Calculated properties

Within DSH, I6 In1 Pb1 Sc1 in P312, No. 149 is found to have a theoretical smallest direct gap of 3.378 eV.
Within MACE-MPA-0 (machine-learned potential), Be1 Hg1 Pb1 Se4 in Ama2, No. 40 is found to have a shear modulus (Hill average) of 9.19 GPa, a Young's modulus (Hill average) of 24.41 GPa, a highest zone-centre vibration of the computed cell of 512.6 cm⁻¹, an energy relative to the I-4 order of 23.45 meV/atom, a Poisson's ratio (Hill average) of 0.328 and a longitudinal speed of sound in a polycrystal of 2.403 km/s.
Within DFT-PBEsol, Sc4IrCo in P4/mmm is found to have a spin polarisation near the Fermi level of 7.76 %, a largest spin moment on one atom of 0.663 μB, a magnetocrystalline anisotropy (positive for an easy axis) of -0.007 meV/atom, a magnetocrystalline anisotropy per volume (positive for an easy axis) of -0.061 MJ/m³ and an orbital moment of the most magnetic element of 0.029 μB.
Mo1 Nb1 O5 in Pmma, No. 51 (on the lattice of IrMoO5) was studied in PBEsol+DMFT, where its largest lasting moment of a d shell in the paramagnet equals 0.208 μB, its largest instantaneous moment of a d shell equals 1.594 μB and its mass enhancement of the quasiparticles equals 1.171.
rock salt strontium sulphide in Fm-3m, No. 225 was studied in SCAN, where its electron effective mass equals 0.42 electron masses.
Within N12-SX, Co7 In1 in Fm-3m, No. 225 is found to have a magnetic moment of 1.30 μB per atom.
SrB6 (strontium boride) in Pm-3m, No. 221 was studied in DFT-HSE06, where its theoretical smallest direct gap equals 0.409 eV. When it is measured, the band gap is 1.15 eV (cubic hexaboride, single crystal, ARPES).
Within DFT-PBEsol, CsCl-type InSe in Pm-3m is found to have a formation energy of -0.22 eV per atom. Measurements on InSe (phase not stated) find a formation enthalpy of -118 kJ/mol (powder, 298.15 K, uncertainty 13 kJ/mol, auxiliary data not documented, oxygen combustion calorimetry).
Within PET-OMat-S+D3(BJ) (machine-learned potential), As4 Cd1 Ga2 Si1 in I-42m, No. 121 is found to have a shear modulus (Hill average) of 33.71 GPa, a Young's modulus (Hill average) of 86.21 GPa, an elastic constant C11 of 97.42 GPa, an elastic constant C12 of 50.03 GPa, an elastic constant C13 of 50.10 GPa and an elastic constant C33 of 89.61 GPa.
zinc blende Si0.5Ge0.5 (+1% uniaxial strain along [001]) was studied in rSCAN, where its volume equals 21.5 Å³ per atom.
Mo2 S2 Se1 Te5 W2 in Cm, No. 8 was studied in GLLB-SC, where its theoretical band gap equals 1.32 eV.
Ir6 Ni1 Rh4 Ru1 in P-1, No. 2 was studied in PET-OMat-S (machine-learned potential) (remark: without LO-TO splitting), where its highest zone-center phonon equals 223 cm⁻¹.
Pt1 Sc3 in Cmcm, No. 63 was studied in AM05 (remark: doubtful: it includes the strain energy of another functional's geometry), where its formation energy equals -0.64 eV per atom.
C7H8N2O2 in Cc, No. 9 was studied in r²SCAN+rVV10, where its theoretical smallest direct gap equals 2.077 eV. Experimentally, it has an optical gap of 2.49 eV (powder, diffuse reflectance).
Within BEEF-vdW, Au1 Bi8 Pt3 in R-3, No. 148 is found to have a density of states within about 0.4 eV of the Fermi level of 0.419 states/eV per atom.
Within DFT-r2SCAN, zircon-type ZrSiO4 (+1% biaxial strain in the (110) plane) is found to have a volume of 11.0 Å³ per atom. In experiments on unstrained ZrSiO4 (I41/amd), the volume is 10.99 Å³/atom (diffraction).